Calculated properties

r²SCAN+rVV10 predicts that lead tin selenide (Pb2SnSe3) (Immm, orthorhombic) has a calculated band gap of 0.1 eV. In experiments on Pb2SnSe3 (alloy, Fm-3m), the band gap is 0.1 eV (film, doped, 2 K, infrared Landau-level magneto-spectroscopy).
HSE06 predicts that Zn4(C2O4)(PO4)2·2H2O (P21/c) has a calculated band gap of 5.3 eV.
HSE06 gives strontium gallium iridium oxide (Sr3GaIrO7) (Cm, monoclinic) a calculated band gap of 0.0 eV.
HSE06 gives K2SrOsO6 (I4/m) a calculated band gap of 2.2 eV.
HSE06 predicts that potassium lead thorium telluride (K2PbTh2Te6) (C2/m, monoclinic) has a calculated band gap of 2.4 eV.
HSE06 predicts that lanthanum aluminum germanide (La3AlGe3) (Imm2, orthorhombic) has a calculated band gap of 0.0 eV.
HSE06 predicts that BaAg2SnTe3Se (P1, triclinic) has a calculated band gap of 0.7 eV.
HSE06 gives barium titanium oxide (BaTi6O12) (P-1, triclinic) a calculated band gap of 1.3 eV.
r2SCAN predicts that barium palladium silver nitride (Ba6PdAg2N) (P21/c, monoclinic) has a calculated band gap of 0.0 eV.
HSE06 predicts that (BBrCl2)(BCl3) (Pm, monoclinic) has a calculated band gap of 5.4 eV.
HSE06 gives Bi6GeSe10 (R-3m, rhombohedral) a calculated band gap of 0.8 eV.
r²SCAN+rVV10 gives KS6Br (P-1, triclinic) a calculated band gap of 2.4 eV.
HSE06 predicts that potassium strontium niobium fluoride (K2SrNb6F18) (R-3, rhombohedral) has a calculated band gap of 2.2 eV.
HSE06 predicts that Sr3Th2ZrP6 (C2/m) has a calculated band gap of 0.5 eV.
r²SCAN+rVV10 gives Pb2AcInTe4 (I-4m2) a calculated band gap of 0.0 eV.
r²SCAN+rVV10 predicts that CsNpCuPo3 (Cmcm) has a calculated band gap of 0.0 eV.